D019 Co3Mo: calculated and measured properties

Lattice constant a. Calculations give 5.103 Å with PBE, 5.039 Å with PBEsol and 5.047 Å with r2SCAN. Experiment gives 5.125 Å (DO19), 5.13 Å (κ, MgCd3 type) and 5.125 Å (diffraction).

Formation energy. Calculations give -0.045 eV/atom with MACE-MPA-0 (machine-learned potential), 0.102 eV/atom with r2SCAN, -0.058 eV/atom with TPSS, 0.102 eV/atom with r2SCAN+rVV10, -0.077 eV/atom with AM05, -0.061 eV/atom with PBE, -0.067 eV/atom with PET-OMat-S (machine-learned potential), -0.108 eV/atom with PBEsol and -0.12 eV/atom with SevenNet-0 (machine-learned potential). Experiment gives -21.2 kJ/mol, or -0.05493 eV/atom (formation enthalpy, 298 K, solid-electrolyte emf data).

Lattice constant c. Calculations give 4.084 Å with PBE, 4.029 Å with PBEsol and 4.113 Å with r2SCAN. Measurements give 4.113 Å (quoted from experiment).

Volume. Calculations give 11.08 Å³/atom with PBEsol, 11.57 Å³/atom with MACE-MPA-0 (machine-learned potential), 11.36 Å³/atom with r2SCAN, 11.51 Å³/atom with PBE, 11.26 Å³/atom with TPSS, 11.24 Å³/atom with r2SCAN+rVV10, 10.96 Å³/atom with AM05, 11.44 Å³/atom with PET-OMat-S (machine-learned potential), 12.21 Å³/atom with EAM (force field) and 11.57 Å³/atom with SevenNet-0 (machine-learned potential). Experiment gives 11.69 Å³/atom (diffraction).